DFT results

Mg13Mn [C2/m] | r²SCAN (remark: not the ground state) | electronic density of states near the Fermi level (within about 0.4 eV) 0.415 states/eV per atom | near-E_F spin polarization -16.19 % | maximum site-projected spin moment 3.840 Bohr magnetons
Mo8Ru [I4/mmm], (110) surface, 6.6 Å film | PBEsol | specific surface energy 3.3 J/m^2
cubic CaCu6O8 [Fm-3m, #225], neutral oxygen monovacancy, 30-atom cell | PBEsol | electronic density of states near the Fermi level (within about 0.4 eV) 0.500 states/eV per atom
orthorhombic Cu4Y [Fmmm, #69], zirconium incorporated on the yttrium sublattice, 1 in 6 | r²SCAN | substitution energy 0.3 eV
hexagonal B6Hf2Nb [P6/mmm, #191] | PBEsol | V/N 10 Å³ per atom
wurtzstannite Cu2Se4SiZn, lead incorporated on the zinc sublattice, 1 in 4 | DD-RSH-CAM | calculated maximum gap around the Fermi energy 2.118 eV | calculated E_gap (HOMO-LUMO) 2.118 eV; vs experimental value: Cu2Se4SiZn (Pmn21): band gap 2.35 eV (roughly, a direct gap, at room temperature, by electrolyte electroreflectance, on a single crystal)
orthorhombic BiCaIO2 [Cmcm, #63] | LDA | average electron effective mass 0.52 m₀
(10-10)-oriented hexagonal NTi3Zn surface [P6_3/mmc, #194], 9.8 Å film | PBEsol | vacuum work function 4.3 eV
BaPt2In [P63/mmc] | PBEsol (remark: without LO-TO splitting) | maximum zone-center phonon frequency (no LO-TO splitting) 189 cm⁻¹
Sc2Pd3Sn2 [R3m], neutral Sc vacancy (11-fold site), 28-atom cell | r²SCAN | mean outward displacement of first-shell atoms from the defect site -0.017 angstrom | maximum host-atom displacement 0.130 angstrom
(10-10)-oriented hexagonal AsCaCu surface [P-62m, #189], 5.8 Å film | r²SCAN (remark: doubtful) | vacuum work function 2.7 eV
Mg2Ir2Si [C2/m] | r²SCAN | electronic density of states near the Fermi level (within about 0.4 eV) 0.386 states/eV per atom
Co, (0001)-oriented slab, about 15 Å thick, with Cu for the outermost Co | PBEsol | calculated band gap 0.0 eV
rhombohedral GaTe [R-3m, #166], nanosheet, 1 layer | HSE06+D3 | IP 5.7 eV; vs experimental value: GaTe (C2/m): ionisation energy 4.95 eV
(10-10)-oriented hexagonal GaNiV surface [P6_3/mmc, #194], 10.7 Å film | HSE03 | vacuum work function 5.1 eV
tetragonal Cu2Se4V [P-42m, #111] | MS0 | electronic density of states near the Fermi level (within about 0.4 eV) 0.636 states/eV per atom
tetragonal AgIr2Mg3 [P4/mmm, #123] | PBEsol (remark: without LO-TO splitting) | maximum zone-center phonon frequency (no LO-TO splitting) 360 cm⁻¹
monoclinic Al3GaIn2Se6 [Cm, #8] | SCAN0 | calculated band gap 2.9 eV
HgGa4Sb4Se [Cm], S substituting for Sb (site 4 of 4), 1 in 12 | PET-MAD-S 1.6 (machine-learned potential) | substitution energy 0.0 eV
TiCoAl [Cmcm], (010) surface, 10.4 Å film | PBEsol | specific surface energy 1.7 J/m^2
tetragonal Hf4N5Nb [I4/m, #87] | SevenNet-l3i5 (machine-learned potential) | second-order elastic constant C44 79.83 GPa | polycrystalline Poisson's ratio ν (Hill average) 0.333 | isotropic aggregate V_P 5.776 km/s | S-wave velocity of the polycrystalline material 2.892 km/s | Debye temperature from elastic wave velocities 427.3 K
hexagonal AuBiSr [P6_3/mmc, #194], neutral gold monovacancy, 24-atom cell, from the pure elements | MACE-MPA-0 (machine-learned potential) | defect formation energy 0.4 eV
(11-20)-oriented hexagonal C2SbSc4Te surface [P-6m2, #187], 5.2 Å film | r²SCAN+SOC | electronic density of states near the Fermi level (within about 0.2 eV) 0.422 states/eV per atom
monoclinic Cu2MgSSe3Si [Cm, #8], tellurium incorporated on the sulfur sublattice, 1 in 4 | r²SCAN | a-axis lattice constant 7.988 angstrom | unit-cell parameter b 7.996 angstrom | lattice constant c 6.708 angstrom | average nearest-neighbor distance at the 4-coordinate dopant site 2.573 angstrom | relative change in mean atomic volume 2.647 %